1. CuLa2RbTe2S2 [Cmcm]: r²SCAN formation energy from the elements -1.72 eV per atom
2. Cu2BaSb2 [P4/nmm]: r²SCAN rms Fermi velocity 7.79 10⁵ m/s, intermediate-to-minimum plasma frequency ratio 2.3
3. HfTl2Se3 [C2/m]: r²SCAN+rVV10 wavenumber of the lowest optical phonon at the Γ point 22 cm^-1, maximum zone-center phonon frequency with LO-TO splitting 203 cm^-1
4. rock salt lead telluride [Fm-3m]: self-consistent phonons (a learned potential corrected by r²SCAN+rVV10, on DFT's structure as the potential relaxed it when warm) vibrational contribution to the free energy at 300 K by SCPH with an interatomic potential corrected to the r2SCAN level -90.7 meV per atom, volume at 300 K from SCPH with an r2SCAN-corrected machine-learned potential 34.78 Å³/atom, SCPH anharmonicity parameter σ at T = 300 K with an interatomic potential corrected to the r2SCAN level 0.34 [experiment: volume 33.60 Å³/atom (diffraction)]